FeCaPN (space group P4/nmm), Cd-for-Ca substitution (Cd_Ca), 1 in 8; HSE06 hybrid DFT; electronic density of states near the Fermi level (within about 0.4 eV) 0.214 states/eV per atom
PdPtNi3GeSi3 (space group Pm); optB88-vdW; electronic density of states near the Fermi level (within about 0.4 eV) 0.359 states/eV per atom
TiHfTaSe6 (space group P3m1), neutral Se vacancy (site 4 of 6), 36-atom cell; rVV10; electronic density of states near the Fermi level (within about 0.4 eV) 0.355 states/eV per atom
Sc3C2Sb (space group P63/mmc), neutral Sc-on-Sb antisite defect (Sc_Sb), 36-atom cell; HSE06 hybrid DFT; electronic density of states near the Fermi level (within about 0.4 eV) 0.325 states/eV per atom
ZnRh3 (space group R-3m), Au-for-Zn substitution (Au_Zn) (site 2 of 2), 1 in 9; HSE06 hybrid DFT; electronic density of states near the Fermi level (within about 0.4 eV) 0.657 states/eV per atom
beta′-Mg9Si5, Ir-for-Si substitution (Ir_Si) (site 1 of 3), 1 in 10; r2SCAN meta-GGA; electronic density of states near the Fermi level (within about 0.4 eV) 0.261 states/eV per atom
Ca2HfPt4Ga3 (space group P-4m2), neutral Hf interstitial, 30-atom cell; mBEEF; electronic density of states near the Fermi level (within about 0.4 eV) 0.488 states/eV per atom
GaCr2N MAX phase; r2SCAN meta-GGA; electronic density of states near the Fermi level (within about 0.4 eV) 0.432 states/eV per atom; spin polarization P close to the Fermi level 14.43 %; largest single-site spin moment (m_max) 2.260 μB; vs experiment: ordered moment = 1.56 μB (for Cr, 6 K, neutron powder diffraction)
Pd6Pt2V (space group Fmmm), neutral vanadium-on-Pd antisite defect (next to 8 Pd, 3 Pt and 1 V), 27-atom cell; r2SCAN meta-GGA; electronic density of states near the Fermi level (within about 0.4 eV) 0.947 states/eV per atom
CoTaSi (space group Pnma), neutral Co-site vacancy (V_Co), 24-atom cell; HSE06 hybrid DFT; electronic density of states near the Fermi level (within about 0.4 eV) 0.293 states/eV per atom
AlNi2Ti (space group P63/mmc), neutral Ti-on-Ni antisite defect (Ti_Ni), 32-atom cell; HSE06 hybrid DFT; electronic density of states near the Fermi level (within about 0.4 eV) 0.431 states/eV per atom
RuPrSi (space group P4/nmm), Zr-for-Pr substitution (Zr_Pr), 1 in 8; DFT (PBEsol); electronic density of states near the Fermi level (within about 0.4 eV) 2.157 states/eV per atom; spin polarization P close to the Fermi level 66.93 %; net spin magnetization integrated over the cell 15.07 μB; largest single-site spin moment (m_max) 2.011 μB
CaNi4Au8 (space group C2/m); r²SCAN+rVV10; electronic density of states near the Fermi level (within about 0.4 eV) 0.735 states/eV per atom
SrMg4La (space group F-43m), Mn substituting for Mg, 1 in 16; HSE06 hybrid DFT; electronic density of states near the Fermi level (within about 0.4 eV) 0.662 states/eV per atom; spin polarization P close to the Fermi level -3.05 %; net spin magnetization integrated over the cell 4.809 μB; largest single-site spin moment (m_max) 4.825 μB
Ni3PtCo4 (space group Pmma), Zn-for-Ni substitution (Zn_Ni) (site 3 of 3), 1 in 12; r2SCAN meta-GGA; electronic density of states near the Fermi level (within about 0.4 eV) 0.831 states/eV per atom; spin polarization P close to the Fermi level -68.06 %; net spin magnetization integrated over the cell 40.32 μB; largest single-site spin moment (m_max) 2.065 μB
Ti2PBi (space group P63/mmc); HSE06 hybrid DFT; electronic density of states near the Fermi level (within about 0.4 eV) 0.349 states/eV per atom